First-principles data

1. Pd2CaAs2, film with its surfaces parallel to the (100) planes, with a thickness of about 9 Å, orientation given in the ordered crystal's own axes: DFT-LDA workfunction 4.41 eV
2. trigonal Sn3STe2(10-10) slab (P-3m1), t_film = 11.2 Å: DFT-LDA workfunction 4.57 eV
3. HfOs2 (P63/mmc), (10-10) surface, 13.5 Å film: r2SCAN meta-GGA workfunction 4.13 eV
4. tetragonal niobium diarsenide (NbAs2) (I4/mmm), (110) surface, t_film = 7.2 Å: r2SCAN meta-GGA workfunction 4.47 eV
5. cubic Bi3Sr(111) slab (Pm-3m), t_film = 5.8 Å: GGA-PBEsol workfunction 3.56 eV
6. Ni2GeSi (Pmn21), (100) surface, 6.7 Å film: GGA-PBEsol workfunction 4.73 eV
7. silver (Ag), film with its surfaces parallel to the (111) planes, thickness of about 10 Å, with substitution of the outermost Ag by Al: r2SCAN meta-GGA workfunction 4.26 eV
8. orthorhombic RuWO4(010) slab (Cmmm), t_film = 6.8 Å: GGA-PBEsol workfunction 5.51 eV
9. monoclinic NiPtV(001) slab (C2/c), t_film = 10.7 Å: GGA-PBEsol workfunction 5.10 eV
10. La2C2IBr, isolated sheet: r2SCAN meta-GGA workfunction 4.64 eV
11. ZrNb3C4 (R-3m), (11-20) surface, 6.4 Å film: GGA-PBE workfunction 3.80 eV
12. molybdenum (Mo), (110) surface, t_film = 11.2 Å: GGA-PBEsol workfunction 4.60 eV; vs measured: work function = 4.95 eV ((110) face)
13. monoclinic ordered Sn0.5Ge0.5Se2 (P2/m), isolated sheet, N = 4 layers: DFT-LDA (remark: doubtful) workfunction 5.85 eV
14. orthorhombic AlNiLaSb(100) slab (Pmn21), t_film = 6.3 Å: GGA-PBE workfunction 3.72 eV
15. rhombohedral NiMnTe2(11-20) slab (R-3m), t_film = 3.8 Å: AM05 (remark: doubtful) workfunction 4.43 eV
16. hexagonal tungsten mononitride(11-20) slab (P-6m2), t_film = 8.5 Å: GGA-PBEsol workfunction 4.54 eV; vs measured: WN (phase not stated): work function = 5 eV
17. tetragonal Pb2Pd(101) slab (I4/mcm), t_film = 4.4 Å: r2SCAN meta-GGA workfunction 4.13 eV
18. orthorhombic NiCoRuSi6(100) slab (Imm2), t_film = 3.8 Å: r2SCAN meta-GGA workfunction 4.77 eV
19. molybdenum disilicide (MoSi2), film with its surfaces parallel to the (001) planes, around 8 Å in thickness: rSCAN workfunction 4.61 eV
20. BaSrBi (Imm2), (010) surface, 5.3 Å film: GGA-PBE workfunction 2.07 eV
21. CrB-type nickel monoboride(001) slab, t_film = 7.4 Å: GGA-PBEsol workfunction 5.25 eV
22. SnSb2Te4, Ga substituting for Sn in a sheet, sublattice concentration 1/4: RPBE workfunction 4.69 eV
23. Ca3Au (Pnma), (010) surface, 9.7 Å film: r2SCAN meta-GGA workfunction 2.73 eV
24. C54 TiSi2 (Fddd), (001) surface, 6.4 Å film: DFT-LDA workfunction 4.05 eV; vs measured: TiSi2 (Fddd): work function = 4.1 eV
25. rock-salt ZrN (Fm-3m), (110) surface, 8.0 Å film: AM05 workfunction 2.19 eV; vs measured: ZrN (Fm-3m): work function = 3.9 eV
26. cubic molybdenum monocarbide (MoC) (F-43m), (110) surface, t_film = 8.2 Å: GGA-PBEsol workfunction 4.97 eV; vs measured: MoC (phase not stated): work function = 3.8 eV
27. monoclinic ReMoSe4 (Cm), isolated sheet, number of layers: 1: optB88-vdW workfunction 4.38 eV
28. CoAg (P4/nmm), (110) surface, 7.7 Å film: GGA-PBEsol workfunction 4.56 eV
29. trigonal Al2InP3 (P3m1), isolated sheet, number of layers: 1: GGA-PBEsol (remark: doubtful) workfunction 5.49 eV
30. VCo2Sn (Fm-3m), (110) surface, 8.4 Å film: DFT-LDA workfunction 4.76 eV
31. PtNiSi2 (Pmn21), (010) surface, 10.8 Å film: r2SCAN meta-GGA workfunction 4.95 eV
32. Mn (Fm-3m), (110) surface, 16.1 Å film: GGA-PBEsol (remark: doubtful) workfunction 4.40 eV; vs measured: Mn (I-43m): work function = 4.1 eV (photoelectric)